r2SCAN predicts that FePt [Imma] has a shear modulus of 79 GPa and a Young's modulus of 212 GPa. Experiment gives FePt (P4/mmm) a shear modulus of 90.5 GPa (293 K, electromagnetic acoustic resonance) and a Young's modulus of 237.2 GPa (293 K, electromagnetic acoustic resonance).
r2SCAN gives MgOs2O6 [P42/mnm] a shear modulus of 92 GPa and a Young's modulus of 241 GPa.
r2SCAN+U predicts that LiNiO$_{2}$ [C2/c, monoclinic] has a shear modulus of 80 GPa and a Young's modulus of 201 GPa.
r2SCAN+U predicts that KCu$_{2}$O$_{2}$ [Cmcm, orthorhombic] has a shear modulus of 27 GPa and a Young's modulus of 70 GPa.
r2SCAN gives Sc$_{2}$IrPt$_{4}$AlB$_{2}$ [P4/mbm, tetragonal] a shear modulus of 89 GPa and a Young's modulus of 235 GPa.
r2SCAN+rVV10 predicts that ordered CdTe$_{0.25}$Se$_{0.75}$ [Pmm2, orthorhombic] has a shear modulus of 14 GPa and a Young's modulus of 39 GPa.
r2SCAN predicts that SrMgF$_{4}$ [Cmc2$_{1}$, orthorhombic] has a shear modulus of 36 GPa and a Young's modulus of 92 GPa.
r2SCAN gives Ti2MnC2H [P4/nmm] a shear modulus of 131 GPa and a Young's modulus of 319 GPa.
r2SCAN+U gives FeF$_{3}$ [P6$_{3}$/m, hexagonal] a shear modulus of 16 GPa and a Young's modulus of 37 GPa.
r2SCAN gives MgF$_{2}$ [P-6m2, hexagonal] a shear modulus of 30 GPa and a Young's modulus of 79 GPa. In the lab, MgF2 (P42/mnm) shows a shear modulus of 53.9 GPa. In the lab, MgF2 (tetragonal, P42/mnm) shows a Young's modulus of 138.5 GPa.
r2SCAN gives FeInTh$_{2}$AsO$_{5}$ [P2$_{1}$/m, monoclinic] a shear modulus of 50 GPa and a Young's modulus of 133 GPa.
r2SCAN gives MgNiH$_{2}$ [P4/mmm, tetragonal] a shear modulus of 56 GPa and a Young's modulus of 143 GPa.
r2SCAN predicts that LiVMo$_{2}$N$_{4}$ [Pnnm, orthorhombic] has a shear modulus of 183 GPa and a Young's modulus of 446 GPa.
r2SCAN predicts that Cu$_{3}$O$_{4}$ [I4$_{1}$/a, tetragonal] has a shear modulus of 52 GPa and a Young's modulus of 139 GPa.
r2SCAN gives Co5Ge [Cmmm] a shear modulus of 77 GPa and a Young's modulus of 202 GPa.
r2SCAN+U gives SrLaFeMoO6 [P21] a shear modulus of 60 GPa and a Young's modulus of 159 GPa.